Simulation summary

tin hafnium oxide (SnHfO₄) [Cmmm]
functional: PET-OMat-S (machine-learned potential)
remark: without LO-TO splitting
maximum zone-center phonon frequency (no LO-TO splitting): 737 1/cm

Si₂GeN₄ [P2₁/m], -2% [010] uniaxial strain
functional: PBEsol
remark: without LO-TO splitting
maximum zone-center phonon frequency (no LO-TO splitting): 1023 1/cm

zirconium tin telluride (ZrSnTe₄) [P3̄m1]
functional: rVV10
remark: without LO-TO splitting
maximum zone-center phonon frequency (no LO-TO splitting): 195 1/cm

sodium iridium oxide (Na₄IrO₄) [I4/m], under 15 GPa
functional: PBEsol
remark: without LO-TO splitting
maximum zone-center phonon frequency (no LO-TO splitting): 776 1/cm

Ge₅Si [P3m1], under 1.5 GPa
functional: PBEsol
remark: without LO-TO splitting
maximum zone-center phonon frequency (no LO-TO splitting): 400 1/cm

intermetallic HfZrTi₂Re₈ [P3m1]
functional: PET-OMat-S (machine-learned potential)
remark: without LO-TO splitting
maximum zone-center phonon frequency (no LO-TO splitting): 260 1/cm

AlPS₂Te₂ [C2], (001) biaxial strain, ε = -1.5%
functional: PBE+D3(BJ)
remark: without LO-TO splitting
maximum zone-center phonon frequency (no LO-TO splitting): 509 1/cm

nickel sulfide (NiS) [P4₂/mmc]
functional: PBE
remark: without LO-TO splitting
maximum zone-center phonon frequency (no LO-TO splitting): 408 1/cm
measured: NiS (R3m): highest zone-centre phonon = 370 cm⁻¹ (Raman)

lead sulfide (PbS) [P6₃mc]
functional: r2SCAN+rVV10
remark: without LO-TO splitting
maximum zone-center phonon frequency (no LO-TO splitting): 248 1/cm
measured: PbS (Fm-3m): highest zone-centre phonon = 65.04 cm⁻¹ (300 K, zone-centre TO phonon)

InScN2 [P3m1]
functional: PBEsol
remark: without LO-TO splitting
maximum zone-center phonon frequency (no LO-TO splitting): 561 1/cm

MoSn2 [P6222]
functional: PBE
remark: without LO-TO splitting
maximum zone-center phonon frequency (no LO-TO splitting): 205 1/cm

GeSi2 [Imm2], +1.6% biaxial strain in the (001) plane, other dimensions held
functional: r2SCAN
remark: without LO-TO splitting
maximum zone-center phonon frequency (no LO-TO splitting): 469 1/cm

WMoS₂Te₂ [P6̄m2]
functional: LDA
remark: without LO-TO splitting
maximum zone-center phonon frequency (no LO-TO splitting): 408 1/cm

tin silicide (SnSi₃) [P4̄m2], keeping the GeSi₃ lattice
functional: SevenNet-l3i5 (machine-learned potential)
remark: without LO-TO splitting
maximum zone-center phonon frequency (no LO-TO splitting): 523 1/cm

HfSnS₂Se₂ [P2/m], (100) biaxial strain, ε = -1.5%
functional: PBE+D3(BJ)
remark: without LO-TO splitting
maximum zone-center phonon frequency (no LO-TO splitting): 313 1/cm

MgZnSiO4 [I212121]
functional: rigid-ion Morse (force field)
remark: without LO-TO splitting
maximum zone-center phonon frequency (no LO-TO splitting): 901 1/cm